Computed values

paraguanajuatite (Bi₂Se₃) by r2SCANh → θD 150 K; vs experiment: Debye temperature = 180 K
Ca3Al2Si3O12 [Ia-3d] by r2SCANh → θD 839 K; vs experiment: Debye temperature = 819 K (298 K, from elastic constants)
K4Si23 [Pm-3n] by HSE06+D3 → θD 603 K; vs experiment: Debye temperature = 577 K (type-I clathrate)
spinel LiTi₂O₄ by r2SCANh → θD 626 K; vs experiment: Debye temperature = 657 K (normal spinel, ceramic, calorimetric, specific heat)
orthorhombic I by PBE0 → θD 77.0 K; vs experiment: Debye temperature = 106 K (calorimetric, fitted to heat capacity curve)
AlB2-type CrB2 [P6/mmm] by B3LYP → θD 1003 K; vs experiment: Debye temperature = 726 K
rock-salt NaCl by r2SCAN0 → θD 329 K; vs experiment: Debye temperature = 280 K (calorimetric, Debye fit near T = 0.3 theta)
fluorite-type AuIn₂ by PBE0 → θD 172 K; vs experiment: Debye temperature = 187 K (CaF2 type, calorimetric, extrapolated to 0 K)
cubic NiO by PBE0 → θD 632 K; vs experiment: Debye temperature = 579 K (298 K, from elastic constants, sound velocities)
penroseite (NiSe₂) by r2SCANh → θD 367 K; vs experiment: Debye temperature = 297 K (calorimetric, near 0 K, from T^3 law)
skutterudite IrSb₃ by HSE06 → θD 316 K; vs experiment: Debye temperature = 303 K (skutterudite)
EuIr₂Si₂ [I4/mmm] by HSE06 → θD 382 K; vs experiment: Debye temperature = 270 K (single crystal, calorimetric, low-temperature specific heat)